Calculated properties

According to HSE06, CaBi2TiO6 (R3) (at 4 GPa) has a volume per atom of 13.5 Å³/atom. According to HSE06, Y$_4$SeO$_2$ (R$\bar{3}$m) has a volume per atom of 19.5 Å³/atom. According to HSE06, UHg$_2$ (P6/mmm) has a volume per atom of 23.1 Å³/atom. Experiment gives it a volume of 23.00 Å³/atom (diffraction). According to r2SCAN, B$_5$P$_2$AsSb$_2$ (R3m) has a volume per atom of 14.6 Å³/atom. According to PET-MAD-S 1.6 (machine-learned potential), ordered Cs$_{0.5}$K$_{0.5}$TlPb (P4mm) has a volume per atom of 39.9 Å³/atom. At the PBEsol level, La$_2$Fe$_{17}$ (R$\bar{3}$m) shows a volume per atom of 12.9 Å³/atom. According to rev-vdW-DF2, HfTi2SSe5 (P3m1) has a volume per atom of 22.1 Å³/atom. At the r²SCAN+D3(BJ) level, Ba5Mg (C2/m) shows a volume per atom of 56.1 Å³/atom. At the LDA level, Pb$_4$SnS$_2$Se$_3$ (R$\bar{3}$m) shows a volume per atom of 26.6 Å³/atom. At the r2SCAN level, Mg$_2$RuFeO$_6$ (R3) (R3-ordered, unlike-pair fraction 100%) (remark: doubtful: the run may have ended in a false, metastable or unconverged electronic or spin state) shows a volume per atom of 9.8 Å³/atom. At the PBEsol level, TaRh$_6$Al$_5$ (Cmmm) shows a volume per atom of 13.7 Å³/atom. At the rVV10 level, W$_3$VS$_6$Se$_2$ (P3m1) shows a volume per atom of 19.1 Å³/atom. According to HISS, Chevrel-phase Mo$_3$Te$_4$ (uniaxial strain ∥ [0001]: +2%) has a volume per atom of 25.8 Å³/atom. In the lab, unstrained Mo3Te4 (R-3) shows a volume of 24.94 Å³/atom (293 K, diffraction). According to PBEsol, ordered In$_{0.875}$Ga$_{0.125}$P$_{0.625}$Sb$_{0.375}$ (R3m) has a volume per atom of 27.9 Å³/atom. At the HSE06 level, Hf$_4$AuGeC$_2$ (P$\bar{6}$m2) (biaxial ε$_∥$ = +1.5%, (0001) plane) shows a volume per atom of 16.5 Å³/atom. According to PBEsol, Cd4Se2STe (Cm) (remark: doubtful: it relaxed to a cell whose proportions differ from the given one's by over 8%) has a volume per atom of 28.7 Å³/atom. According to AM05, Cs2AgCuTe2 (P-6m2) has a volume per atom of 34.6 Å³/atom. According to PBEsol, ordered Ba$_{0.5}$Ca$_{0.5}$Se$_{0.5}$Te$_{0.5}$ (P2/m) (Pm-ordered, unlike-pair fraction 67%) has a volume per atom of 33.3 Å³/atom. According to PET-OMat-S (machine-learned potential), AuCu$_5$ (Pmmn) has a volume per atom of 12.9 Å³/atom. At the PET-MAD-S 1.6+D3(BJ) (machine-learned potential) level, MgZnSe2 (P-6m2) shows a volume per atom of 23.0 Å³/atom. At the r²SCAN+D3(BJ) level, UO2F2 (R-3m) shows a volume per atom of 15.7 Å³/atom. Measurements on it find a volume of 16.03 Å³/atom (diffraction). According to MACE-MPA-0 (machine-learned potential), RuRh (P$\bar{3}$m1) (uniaxial strain ∥ [11$\bar{2}$0]: +1%) has a volume per atom of 14.0 Å³/atom. At the LDA level, YFeB (P4/nmm) (biaxial ε$_∥$ = +1%, (001) plane) (remark: doubtful) shows a volume per atom of 15.2 Å³/atom. At the MACE-MPA-0 (machine-learned potential) level, RuFe$_2$ZnC (P4/mmm) (uniaxial strain ∥ [001]: +3.6%) shows a volume per atom of 11.9 Å³/atom. According to PBEsol, TaCo$_2$B (P2$_1$/c) has a volume per atom of 10.4 Å³/atom. At the rigid-ion Morse (force field) level, aluminum titanate (Pnnm) (biaxial ε$_∥$ = +2%, (010) plane) shows a volume per atom of 11.9 Å³/atom. At the PET-OMat-S (machine-learned potential) level, spinel tricobalt tetraselenide shows a volume per atom of 17.0 Å³/atom. In experiments on Co3Se4 (C2/m), the volume is 16.40 Å³/atom (diffraction). According to r²SCAN+rVV10, β-SnSe (Cmcm) has a volume per atom of 26.4 Å³/atom. When SnSe (Fm-3m) is measured, the volume is 27.27 Å³/atom (diffraction). According to PBEsol, Ba$_2$UAu$_2$S$_5$ (C2/m) has a volume per atom of 24.1 Å³/atom. At the EAM (force field) level, TiAgAl (P6$_3$/mmc) shows a volume per atom of 18.0 Å³/atom. According to OFR2, TiAu$_2$ (P6/mmm) has a volume per atom of 16.7 Å³/atom. When TiAu2 (I4/mmm) is measured, the volume is 16.74 Å³/atom (diffraction). According to rev-vdW-DF2, MoReS$_4$ (P2$_1$/m) has a volume per atom of 18.1 Å³/atom.